compound; symmetry; system; experiment; theory; remark; result
indium gallium oxide (InGaO3); R-3, No. 148; (0001) surface plane, thickness t = 9.4 Å; -; PBE+D3; doubtful: it includes the strain energy of another functional's geometry; surface energy σ 1.36 J/m^2
zinc blende boron nitride(110) slab; -; thickness t = 6.4 Å; BN (cubic, F-43m): electron affinity = -0.3 eV; PBEsol; -; EA 4.43 eV
hafnium zirconium selenide (HfZrSe4); C2/m, No. 12; isolated sheet, 1L nanosheet; -; PBE0@PBE; -; theoretical band gap 1.85 eV
A15 Nb3Al; Pm-3n; -; a = 5.198 Å, density = 7.29 g/cm³; r²SCAN; -; "unit-cell parameter a 5.180 Å; mass density 7.305 g/cm^3; mean NN distance 2.666 Å; average nearest-neighbor distance around Al (CN = 12) 2.896 Å"
In2Ga4SeS5; -; neutral S vacancy (site 1 of 5) in a sheet, 36-atom cell; -; r²SCAN; doubtful; ionization potential 5.68 eV
rock salt hafnium(IV) carbide; Fm-3m, No. 225; vanadium at the Hf position, 1 in every 16 substituted; -; r²SCAN; -; average DOS within approximately ±0.4 eV of the Fermi level 0.162 states/eV per atom
Al5InAs3P3; P1; -; -; MACE-MPA-0+D3(BJ) (machine-learned potential); -; "arithmetic mean of the Voigt and Reuss shear moduli 38.03 GPa; aggregate Young's modulus Y (VRH) 100.2 GPa; highest phonon frequency at q = 0 for the cell used in the calculation 427.2 cm⁻¹; formation energy referenced to the Cm phases of Al5InP6 and Al5InAs6 -3.829 meV/atom"
NaAu2; Fd-3m; neutral Au vacancy, 24-atom cell; -; PBE; -; average DOS within approximately ±0.4 eV of the Fermi level 0.262 states/eV per atom
MoSSe; P63mc, No. 186; isolated sheet, 3-layer-thick film; -; PBE+D3(BJ); -; energy of cleavage 0.64 J/m^2
Ti3C2F; P-4m2, No. 115; As_C, 1 in every 8 substituted; -; PET-OMat-S (machine-learned potential); -; substitutional energy 0.61 eV
Nb3TaAs2P2; Pmm2, No. 25; Si_As (next to 4 Nb and 2 Ta), 12.5% Si-doped; -; PBEsol; -; "unit-cell parameter a 3.367 Å; unit-cell edge length b 3.385 Å; c-axis lattice parameter 11.43 Å; ⟨d⟩ from the doped site to its 6 NNs 2.569 Å; ΔV_atom/V_atom -0.217 %"
orthorhombic NiGe; Pnma; -; -; PBE; doubtful: it includes the strain energy of another functional's geometry; E_form -0.25 eV per atom
sodium lithium fluoride (Na2LiF3); P-3m1, No. 164; (10-10) surface plane, thickness t = 5.5 Å; -; PBE; -; "mean NN distance 2.022 Å; slab thickness d between the centres of the outermost atoms 4.334 Å; shortest interatomic distance d_min 1.814 Å"
Ga2Al2SiO8; C2/m, No. 12; Sn_Ga, 1 in every 4 substituted; -; PBEsol; -; "theoretical widest DOS gap near the Fermi level EF 1.894 eV; theoretical energy of the lowest unoccupied state relative to the highest occupied state 0.000 eV"
Ga2AlAsSb2; P3m1; neutral Al vacancy, 24-atom cell, from the pure elements; -; r²SCAN; doubtful; defect formation enthalpy ΔHf 2.56 eV
Ge3Si3N8; C2, No. 5; Al_Si (site 1 of 2), 1 in every 6 substituted; -; r²SCAN; -; "total spin magnetic moment of the cell 1 μ_B; max. atomic spin moment ms 0.087 μ_B"
ZrHf3Se5S3; -; isolated sheet; -; PBE; -; EA 5.16 eV
magnesium zinc oxide (MgZnO2); P3m1, No. 156; (11-20) surface plane, thickness t = 6.5 Å; -; PBE; -; EA 3.50 eV
molybdenum(IV) telluride; -; Te_Mo× in a sheet, 36-atom supercell, Te-rich conditions; -; PBEsol; -; defect formation enthalpy ΔHf 3.19 eV
H4CoO2Cl2; C2/m, No. 12; Ni_Co, 1 in every 4 substituted; -; PBEsol; -; "total spin magnetic moment of the cell 11 μ_B; max. atomic spin moment ms 2.521 μ_B"
Nb2WMo2; C2/m; (110) surface, 4.2 Å film; -; PBEsol; -; average DOS within approximately ±0.2 eV of the Fermi level 1.152 states/eV per atom
BiSbSe2Te; R3m, No. 160; -; BiSbSe2Te (alloy, R-3m): band gap = 0.16 eV (300 K, onset of infrared transmittance); GLLB-SC; -; theoretical band gap 0.78 eV
InAl2SbAs2; Imm2; (100) surface, 8.4 Å film; -; PBEsol; -; surface energy σ 0.61 J/m^2
NbSeTe; P63mc, No. 186; isolated sheet, 5-layer-thick film; -; rev-vdW-DF2; -; average DOS within approximately ±0.2 eV of the Fermi level 1.023 states/eV per atom